Simulation summary

hexagonal In2GaAlSe6 (space group P-6m2, No. 187) by DFT (PBE) (remark: doubtful) -> Voigt–Reuss–Hill shear modulus 18.91 GPa, polycrystalline Young's modulus (Hill) 51.07 GPa, elastic modulus C11 78.27 GPa, elastic modulus C12 59.79 GPa, elastic modulus C13 32.01 GPa, elastic modulus C33 106.9 GPa
orthorhombic TaRuIrCo (space group Pmmm, No. 47), +1.2% uniaxial strain along [010] by PET-OMat-S (machine-learned potential) -> E_strain 1.562 meV per atom, σ (uniaxial, tension positive) 2.907 GPa
tetragonal LiAuPbN2 (space group P-4m2, No. 115) by DFT (PBE) (remark: without LO-TO splitting) -> highest optical phonon frequency at Γ 427 cm^-1
orthorhombic Sr2HfPbO6 (space group Amm2, No. 38) by DFT (PBEsol) -> average volume per atom 14.5 Å^3/atom
alpha-stannous oxide, -1.6% biaxial strain in the (001) plane by PBE+D3(BJ) -> average volume per atom 17.1 Å^3/atom; vs observed: unstrained SnO (P4/nmm): volume = 18.13 Å³/atom (296 K, diffraction)
open-framework elemental silicon (Si24) by optB86b-vdW -> energy per atom referenced to the I-43m structure -3.53 meV per atom
rhombohedral LiBiTi2O6 (space group R3, No. 146), +1% biaxial strain in the (0001) plane by DFT (PBEsol) (remark: doubtful) -> conduction-band effective mass 0.90 m_0
Sr2RuO2S2 (space group Imm2) by DFT (PBE) -> unit cell dimension a 3.873 Å, unit-cell parameter b 4.617 Å, lattice parameter c 14.52 Å, mass per unit volume 4.765 g/cm^3, mean nearest-neighbour (NN) spacing 2.316 Å, minimum first-shell distance around O 1.937 Å
Mn2Re2O7 (space group Fd-3m) by DFT (PBEsol) -> formation energy -1.32 eV per atom
orthorhombic WMoSi4 (space group Cmme, No. 67) by r2SCAN meta-GGA -> DOS within ~0.4 eV of EF 0.089 states/eV per atom
orthorhombic Co3Pd2Ge2Si3 (space group Cmmm, No. 65), on the lattice of Ru3Pd2Ge2Si3 by AM05 -> spin polarization near EF -33.43 %, maximum atom-resolved spin moment 0.551 μB
orthorhombic CdZnSSe (space group Pmm2, No. 25), +1% biaxial strain in the (010) plane by HSE06@PBE -> calculated bandgap energy 1.76 eV; vs observed: Cd0.5Zn0.5S0.5Se0.5 (wurtzite, P63mc): band gap = 2.45 eV (film, 300 K, optical transmission)
monoclinic Ga3Al3As2Sb4 (space group Cm, No. 8), -2.4% biaxial strain in the (100) plane by PET-OMat-S (machine-learned potential) -> average volume per atom 26.9 Å^3/atom
trigonal Mg3SSeTe (space group P3m1, No. 156), -1% uniaxial strain along [11-20] by r²SCAN+rVV10 -> conduction-band effective mass 0.23 m_0
NbZr2W3N6 (space group P3m1) by MACE-MPA-0 (machine-learned potential) -> formation energy -0.71 eV per atom
bcc Fe (space group Im-3m), +1.5% biaxial strain in the (001) plane by DFT (PBEsol) -> total magnetic moment per atom 2.18 μ_B/atom; vs observed: unstrained Fe (bcc, Im-3m): saturation moment per atom = 2.2 μB (0 K)
Pb2SnS2Se (space group I4mm), +1.5% uniaxial strain along [100] by r²SCAN+rVV10 -> E_strain 1.076 meV per atom, σ (uniaxial, tension positive) 0.879 GPa
cubic beryllia (space group F-43m, No. 216) by HSE06 hybrid DFT -> calculated direct gap Eg,dir 9.309 eV; vs observed: BeO (wurtzite, P63mc): band gap = 10.6 eV
monoclinic Mn3Ni3Sn2 (space group Pm, No. 6), -2.4% uniaxial strain along [100] by DFT (PBE) -> unit cell dimension a 5.301 Å, unit-cell parameter b 4.386 Å, lattice parameter c 5.479 Å, mass per unit volume 8.541 g/cm^3, mean nearest-neighbour (NN) spacing 2.542 Å, minimum first-shell distance around Mn 2.449 Å
tetragonal Co2NiIn (space group I4/mmm, No. 139), +2.4% biaxial strain in the (001) plane by PET-OMat-S (machine-learned potential) -> average volume per atom 13.3 Å^3/atom
monoclinic Zn8S2Se3Te3 (space group Pm, No. 6) by DFT (PBE) -> hole effective mass mh* harmonically averaged over directions 0.255 m_0
trigonal BAl2N3 (space group P3m1, No. 156) by MACE-MPA-0 (machine-learned potential) -> elastic modulus C44 95.03 GPa, Poisson's ratio (Voigt–Reuss–Hill average) 0.308, Vickers hardness (empirical model) 14.44 GPa, polycrystalline P-wave velocity 10.30 km/s, isotropic aggregate VS 5.423 km/s, θD from the mean sound velocity 865.0 K
B1 magnesium selenide by DFT (PBE) -> hole effective mass mh* harmonically averaged over directions 0.347 m_0
matlockite-type PbFBr, on the lattice of PbFCl by DFT-LDA -> calculated direct gap Eg,dir 2.343 eV
gallium monosulfide, two-dimensional (2D) nanosheet by HSE06@PBE -> calculated bandgap energy 3.36 eV
orthorhombic CPb2 (space group Imma, No. 74) by DFT (PBEsol) -> average volume per atom 24.0 Å^3/atom
orthorhombic Li2HOI (space group Pnma, No. 62), +5.4% shear strain between [100] and [010] by DFT (PBE) -> min. optical phonon freq. at Γ (imag. as negative) 31.12 cm^-1, relative permittivity εr (electronic contribution, averaged over directions) 2.769, directionally averaged long-wavelength refractive index 1.664
rhombohedral Li3CaMnN3 (space group R-3, No. 148) by DFT (PBE) -> conduction-band effective mass 1.60 m_0
shandite-type Co3Sn2S2, spins ferromagnetic by WC -> total magnetic moment per atom 0.12 μ_B/atom; vs observed: Co3Sn2S2 (shandite, R-3m): saturation moment per atom = 0.13 μB
monoclinic Cd3Se3O10 (space group P2_1, No. 4), -3% biaxial strain in the (010) plane by DFT (PBEsol) -> calculated direct gap Eg,dir 3.184 eV; vs observed: unstrained Cd3Se3O10 (P21): band gap = 4.39 eV (298 K, UV-vis diffuse reflectance)
Ta2TiC3 (space group P-3m1), -3% uniaxial strain along [0001] by DFT (PBEsol) -> average volume per atom 10.5 Å^3/atom
Ti2Si3C3Sn2 (space group R3m) by rev-vdW-DF2 -> average volume per atom 15.4 Å^3/atom